When Ag6SiO4(SO4) (I41/amd) is measured, the volume is 13.75 Å³/atom (diffraction). Ag6SiO4(SO4) (#141) was studied in r2SCANh, where its volume per atom equals 14 Å3/atom.